MACE-MPA-0 (machine-learned potential) predicts that BeHg2Zn2O5 (C2/m) has a lowest ω_opt(Γ) (< 0 if imaginary) of -548.8 1/cm.
DFT-r2SCAN gives α-Ga2O3 (under uniaxial strain of +2% in the [0001] direction) a volume per atom of 9.8 Å³/atom. Experiment gives unstrained Ga2O3 (C2/m) a volume of 10.44 Å³/atom (273 K, diffraction).